formula  space group  experimental value  theory  B0 [GPa]
RhCu2Be3  P4/mmm  -  r2SCAN  170
NdPtSb  P63mc  -  r2SCAN  96
Ag4CdAl3  P3m1  -  r2SCAN  97
LaIr2B2  Fddd  -  r2SCAN  197
Sr3B2N4  Cmmm  -  r2SCAN  73
BiAlHf2Ti4O16  P2/c  -  r2SCAN+rVV10  199
ThZr5C4N2  P21/m  -  r2SCAN  194
Ba3SiO4(O2)  C2/c  -  r2SCAN  63
Ti17Ta3PtAu11C16  P-3m1  -  r2SCAN  203
CoPt4  I4/mmm  -  PBEsol  274
PON  I212121  PON (alloy, I-42d): bulk modulus 71 GPa (X-ray diffraction in a diamond anvil cell to 48 GPa)  r2SCAN  58
Al2GeTe2  P21/m  -  r2SCAN+rVV10  26
Ba4Ni3Cr(P2O7)4  P1  -  r2SCAN+U  63
K2BaGa4Si8Te24  P222  -  r2SCAN+rVV10  14
LiCa2IBr2ClF  P21/m  -  r2SCAN+rVV10  17
Na6BiS2  P-3m1  -  r2SCAN+rVV10  25
La2YAlO6  Cmc21  -  r2SCAN+rVV10  135
NaSrSiTe3  C2/m  -  r2SCAN  19
Ir19Al17Si25  Imm2  -  r2SCAN  184
Mg3B2N4  Ccce  -  r2SCAN  84
Lu2Ni17  P63/mmc  -  r2SCAN  181
BaCaSiO4  Pnma  -  r2SCAN  93
V2B  I4/mcm  -  r2SCAN  255
Nb2S5  P321  -  r2SCAN+D4  10